DFT results

Q: What does DFT (LDA) give for hexagonal NbTi₂MoS₈ (P6̄m2) (ε_[112̄0] = +1.6%, uniaxial)?
A: The mean density of states in a window of roughly ±0.4 eV centred on EF is 0.426 states/eV per atom.

Task: estimate the PBE+D3 result for orthorhombic InB₆As₇ (Fmm2).
Answer: ΔHf 0.50 eV/atom

Task: estimate the PBE+D3(BJ) result for tetragonal Sb₂Se (P4/nmm) (remark: without LO-TO splitting).
Answer: highest phonon wavenumber at q = 0 (without LO–TO splitting) 148 1/cm

Task: estimate the PET-MAD-S 1.6 (machine-learned potential) result for tetragonal BaSn₂PAs (P4mm).
Answer: stiffness matrix element C11 50.79 GPa, stiffness matrix element C12 34.15 GPa, stiffness matrix element C13 20.46 GPa, stiffness matrix element C33 49.35 GPa and stiffness matrix element C44 -6.34 GPa

Q: What does DFT-PBEsol give for hexagonal Ti₄CoAlN₂ (P6̄m2) (ε_[0001] = -3%, uniaxial)?
A: The mean density of states in a window of roughly ±0.2 eV centred on EF is 0.678 states/eV per atom, the energy difference ΔE with respect to the unstrained lattice is 9.983 meV/atom and the σ_uniaxial (tensile > 0) is -8.722 GPa.

Q: What does r2SCAN+rVV10 give for orthorhombic AgFeO₂ (Cmcm)?
A: The maximum local spin moment is 3.889 μ_B.

Q: What does mBJ give for cubic ScNiAs (F4̄3m)?
A: The electron effective mass m* is 1.08 m_0.

Task: estimate the DFT-PBEsol result for tetragonal Rb₂LiInCl₆ (P4/mmm).
Answer: V/N 27.0 Å³ per atom

Q: What does PET-OMat-S (machine-learned potential) give for hexagonal CoNi₄Cu₅ (P6̄m2)?
A: The stiffness matrix element C44 is 51.92 GPa, the Hill-averaged Poisson ratio is 0.322, the speed of sound (longitudinal, polycrystalline) is 5.474 km/s, the transverse elastic wave velocity in the polycrystal is 2.804 km/s and the Debye temperature from elastic wave velocities is 417.6 K.

Task: estimate the SCAN result for cubic perovskite PbTiO₃ (initialized in Pm-3m symmetry).
Answer: computed smallest direct gap 2.017 eV

Q: What does SevenNet-l3i5 (machine-learned potential) give for Na2InAl (F-43m)?
A: The G_VRH is 8.40 GPa, the Young's modulus (Voigt–Reuss–Hill average) is 22.97 GPa, the stiffness matrix element C11 is 34.09 GPa, the stiffness matrix element C12 is 26.21 GPa, the stiffness matrix element C44 is 13.87 GPa and the Hill-averaged Poisson ratio is 0.367.

Task: estimate the DFT-PBE result for orthorhombic SiO₂ (P2₁2₁2₁) (+1.5% (100) biaxial strain, out-of-plane dimension fixed).
Answer: avg. NN distance rNN 1.625 Å, d_min(O–first shell) 1.625 Å and largest O–ligand distance in the first coordination shell 1.626 Å

Task: estimate the SevenNet-0 (machine-learned potential) result for rhombohedral H₂TaNbO₆ (R3).
Answer: V/N 9.2 Å³ per atom

Q: What does DFT-r2SCAN give for hexagonal VN (P6₃/mmc) ((0001) in-plane biaxial strain of -1%)?
A: The out-of-plane strain normal to (0001) is 0.469 %.

Q: What does GFN1-xTB (tight binding) give for tetragonal ordered InAs₀.₅P₀.₅ (P4̄m2)?
A: The V/N is 27.2 Å³ per atom.

Q: What does HSE06@PBE give for a sheet of WMoSe3Te (+0.75% uniaxial strain in its plane, at right angles to a shortest lattice vector)?
A: The computed VBM–CBM gap is 1.78 eV.

Q: What does DFT-PBEsol give for TaNbRu2 (P4/mmm) (+2.25% biaxial strain in the (001) plane)?
A: The mean density of states in a window of roughly ±0.2 eV centred on EF is 0.989 states/eV per atom and the mean biaxial stress (tension positive) is 7.233 GPa.

Q: What does DFT (LDA) give for trigonal Fe₃CoPtNi (P3m1) (-2.25% (0001) biaxial strain, out-of-plane dimension fixed)?
A: The magnetization M is 1.34 μ_B/atom.

Task: estimate the DFT-PBE result for monoclinic ordered ZnS₀.₂₅Se₀.₇₅ (Cm).
Answer: V/N 22.7 Å³ per atom

Task: estimate the WC result for tetragonal ordered CoGe₀.₅Si₀.₅ (P4/mmm).
Answer: magnetization M 0.23 μ_B/atom

Task: estimate the SCAN result for monoclinic ordered Ga₀.₅Al₀.₅As (P2/m).
Answer: V/N 23.4 Å³ per atom

Task: estimate the DFT-r2SCAN result for trigonal Y₂CdSe₄ (P3m1) (P3m1 configuration, 25% heteroatomic pairs) (remark: doubtful: it includes the strain energy of another functional's geometry).
Answer: energy difference ΔE with respect to the P6̄m2 ordered configuration 90.47 meV/atom

Q: What does MACE-MPA-0 (machine-learned potential) give for orthorhombic YAl₂N₃ (Immm)?
A: The V/N is 10.8 Å³ per atom.

Q: What does rigid-ion Morse (force field) give for TiSiO4 (P2) (+2.25% uniaxial strain along [010], other dimensions held)?
A: The energy difference ΔE with respect to the unstrained lattice is 1.245 meV/atom and the σ_uniaxial (tensile > 0) is 1.157 GPa.

Q: What does SCAN give for rock-salt ScN (Fm-3m)?
A: The computed VBM–CBM gap is 0.35 eV.
As measured, ScN (Fm-3m) has a band gap of 0.9 eV.

Task: estimate the SevenNet-l3i5 (machine-learned potential) result for AgIn (P4/mmm) (remark: doubtful: it relaxed to a cell whose proportions differ from the given one's by over 8%).
Answer: V/N 21.3 Å³ per atom

Task: estimate the DFT-PBEsol result for half-Heusler ZrCoBi.
Answer: a-axis length 6.140 Å, theoretical density 10.30 g/cm³, avg. NN distance rNN 2.659 Å, d_min(Bi–first shell) 2.659 Å and largest Bi–ligand distance in the first coordination shell 2.659 Å
As measured, it has a = 6.174 Å (polycrystal, X-ray diffraction).

Q: What does PET-OMAD-S (machine-learned potential) give for 2H-InAs (under uniaxial strain of +2% in the [11̄00] direction, other dimensions fixed)?
A: The energy difference ΔE with respect to the unstrained lattice is 2.876 meV/atom and the σ_uniaxial (tensile > 0) is 1.622 GPa.

Task: estimate the PET-MAD-S 1.6 (machine-learned potential) result for rhombohedral AlBN₂ (R3m) (remark: without LO-TO splitting).
Answer: highest phonon wavenumber at q = 0 (without LO–TO splitting) 1048 1/cm

Task: estimate the HSE06@PBE result for cubic ordered Al₀.₂₅Ga₀.₇₅P (P4̄3m) (+3% (001) biaxial strain, out-of-plane dimension fixed).
Answer: computed smallest direct gap 2.175 eV

Task: estimate the PET-OMAD-S (machine-learned potential) result for RuFe3C4 (R3) (-0.75% biaxial strain in the (11-20) plane).
Answer: energy difference ΔE with respect to the unstrained lattice 1.575 meV/atom and mean biaxial stress (tension positive) -3.893 GPa

Task: estimate the PBE0 result for 2H-SiC ((0001) in-plane biaxial strain of -0.75%).
Answer: computed VBM–CBM gap 3.83 eV
Measurements on unstrained SiC (2H, P63mc) find a band gap of 3.35 eV (indirect).